Computed values

[HSE] PtNiCu2Al6 in P3m1 (remark: doubtful): density of states within about 0.4 eV of the Fermi level = 0.152 states/eV per atom
[HSE] Ba2CaGa2P4 in C2/m: mean distance from Ga to its 4 nearest neighbours = 2.447 Å
[r²SCAN] trirutile MgBi2O6, Hf_Bi, sublattice concentration 1/8: calculated widest gap near the Fermi level = 0.452 eV, calculated gap between filled and empty levels = 0.000 eV; vs measured: undoped MgBi2O6 (trirutile, P42/mnm): band gap 1.66 eV (powder, UV-Vis diffuse reflectance)
[r²SCAN] Ba3NiO4 in R-3c, Ga_Ni, sublattice concentration 1/4: lattice constant a = 7.856 Å, lattice constant c = 16.63 Å, mean distance from the doped site to its 3 nearest neighbours = 1.774 Å, change in volume per atom = 0.458 %
[r²SCAN] Pb7SSe2Te4 in P1, Bi substituting for Te (site 4 of 4), 1 in 8 (remark: doubtful: it includes the strain energy of another functional's geometry): substitution energy = 1.7 eV
[HSE12] Hf2Co2Zn in Immm, (010) surface, 10.3 Å film: work function = 3.8 eV
[MS0] A15 Mo3Pt: density of states within about 0.4 eV of the Fermi level = 0.998 states/eV per atom
[optB86b-vdW] Ta4MoSSe9 in Cm, Bi_Se (site 9 of 9), sublattice concentration 1/27: density of states within about 0.4 eV of the Fermi level = 0.660 states/eV per atom
[GGA-PBEsol] Ti3In in Pm-3m, (111) surface, 7.1 Å film: density of states within about 0.2 eV of the Fermi level = 2.089 states/eV per atom
[r²SCAN] Cd4Te3Se in P-43m: hole mass (harmonic mean over directions) = 0.206 m_e, highest zone-centre vibration of the computed cell = 162.5 cm⁻¹, energy of mixing from CdSe and CdTe in the F-43m structure = 10.70 meV/atom
[B3LYP] Rb2MgCdF6 in P4/mmm: calculated widest gap near the Fermi level = 6.899 eV, calculated gap between filled and empty levels = 6.899 eV
[GGA-PBEsol] Zr2PdSi2 in Immm: density of states within about 0.4 eV of the Fermi level = 0.599 states/eV per atom